Computed values

[PBE+D3] monoclinic Al2 In4 N3 Sb3 [Cm, no. 8]: theoretical band gap = 0.0 eV
[GW (G0W0 from PBE)] r-boron nitride [R3m, no. 160]: theoretical band gap = 5.7 eV [lab value: optical gap = 5.95 eV (3-layer polytype, 8 K, micro-photoluminescence)]
[GGA-PBE] orthorhombic Al1 Cu2 Sb1 [Pmn21, no. 31]: theoretical band gap = 0.0 eV
[r2SCAN+rVV10] trigonal Ag1 Ga1 S1 Se1 [P3m1, no. 156], keeping the InGaSSe lattice: theoretical band gap = 0.0 eV [lab value: Ag1 Ga1 S1 Se1 (alloy, I-42d): band gap = 2.33 eV (nanostructure, UV-vis absorption edge extrapolation)]
[PBE0] spinel tritin tetranitride [Fd-3m, no. 227]: theoretical band gap = 2.3 eV [lab value: band gap = 1.55 eV (γ, spinel)]
[HSE06 hybrid DFT] trigonal C4 Si3 Ti1 [P3m1, no. 156], keeping the HfSi3C4 lattice: theoretical band gap = 1.7 eV
[GGA-PBEsol] monoclinic In1 Te5 Tl1 [C2, no. 5]: theoretical band gap = 0.2 eV
[GGA-PBE] Pb2ZrTiO6 [Pmm2], +1.5% uniaxial strain along [100], other dimensions held: theoretical band gap = 2.2 eV
[r2SCAN meta-GGA] tetragonal ordered Cu2Sb0.75As0.25 [P4mm, no. 99]: theoretical band gap = 0.0 eV
[AM05] tetragonal ordered RbCl0.5Br0.5 [P4mm, no. 99]: theoretical band gap = 4.1 eV
[GGA-PBEsol] rutile HfO2 [P42/mnm], -3% uniaxial strain along [100]: theoretical band gap = 3.9 eV [lab value: unstrained HfO2 (phase not stated): band gap = 5.65 eV (300 K)]
[HSEsol] rhombohedral S1 Sn1 Te1 [R3m, no. 160], keeping the MoSTe lattice: theoretical band gap = 0.0 eV
[HSE06@PBE] tetragonal thallium gallium ditelluride [I4/mcm, no. 140], -1.5% uniaxial deformation along [001]: theoretical band gap = 0.6 eV [lab value: unstrained TlGaTe2 (I4/mcm): band gap = 1.2 eV (indirect)]
[HSE03] Ba2ZrTiO6 [P4mm]: theoretical band gap = 3.8 eV [lab value: Ba2ZrTiO6 (alloy, Pm-3m): band gap = 3.3 eV (diffuse reflectance)]
[HSE06 hybrid DFT] rhombohedral In1 Sb1 Se3 [R3m, no. 160]: theoretical band gap = 0.6 eV [lab value: In1 Sb1 Se3 (α, orthorhombic): band gap = 1.1 eV]
[GW (G0W0 from PBE)] 4H-elemental silicon: theoretical band gap = 1.0 eV [lab value: Si (cubic, Fd-3m): band gap = 1.11 eV]
[DFT-LDA] wurtzite aluminium antimonide: theoretical band gap = 0.8 eV [lab value: AlSb (F-43m): band gap = 1.6 eV]
[rev-vdW-DF2] orthorhombic O6 Sn2 Ta1 Ti1 [Pmm2, no. 25] (remark: doubtful: a missing or small moment may come from starting with too little spin, or none): theoretical band gap = 0.0 eV
[GGA-PBEsol] orthorhombic Mo1 O3 S6 W2 [Cmmm, no. 65]: theoretical band gap = 0.0 eV
[TPSS] trigonal ordered GaP0.25As0.75 [P3m1, no. 156]: theoretical band gap = 0.6 eV [lab value: GaP0.25As0.75 (alloy, F-43m): band gap = 1.72 eV (film, photoluminescence)]
[mBJ] tetragonal O6 Sn2 Ti1 Zr1 [P4/mmm, no. 123]: theoretical band gap = 2.3 eV
[HSE06 hybrid DFT] Ruddlesden–Popper Sr3Ti2O7 [I4/mmm, no. 139]: theoretical band gap = 3.4 eV [lab value: band gap = 3.2 eV (layered perovskite)]
[HSE06@PBE] Sr2BiTaO6 [Pmm2]: theoretical band gap = 2.8 eV
[GW (G0W0 from PBE)] Sr2ZrSnO6 [P4/mmm], at 6 GPa: theoretical band gap = 4.4 eV
[GW (G0W0 from PBE)] tetragonal ordered In0.5Al0.5P [P-4m2, no. 115], +1.6% uniaxial deformation along [001]: theoretical band gap = 2.2 eV [lab value: In0.5Al0.5P (zincblende random alloy, F-43m): smallest direct gap = 2.6 eV (film, low-temperature optical absorption)]
[GW (G0W0 from PBE)] hexagonal gallium mononitride [P63/mmc, no. 194]: theoretical band gap = 2.4 eV [lab value: GaN (P63mc): band gap = 3.39 eV (300 K)]
[r2SCAN+rVV10] orthorhombic H1 O2 Sc1 [Cmc21, no. 36], at a pressure of 6 GPa: theoretical band gap = 5.0 eV
[PBE0@PBE] trigonal Cd2 Ga2 O5 [P-3m1, no. 164], at a pressure of 4 GPa: theoretical band gap = 2.7 eV
[GGA-PBEsol] hexagonal Al1 Co1 Sb1 Zr6 [P-62m, no. 189]: theoretical band gap = 0.0 eV
[HSEsol] monoclinic C2 N2 S2 Sr1 [C2/c, no. 15], uniaxial ε_[010] = -2.4%, ε⊥ = 0: theoretical band gap = 4.8 eV
[HSE06@PBE] monoclinic Mg4 S2 Se1 Te1 [P2/m, no. 10]: theoretical band gap = 1.5 eV
[GGA-PBEsol] monoclinic Ge2 Hf1 N4 [Pm, no. 6] (remark: doubtful): theoretical band gap = 1.7 eV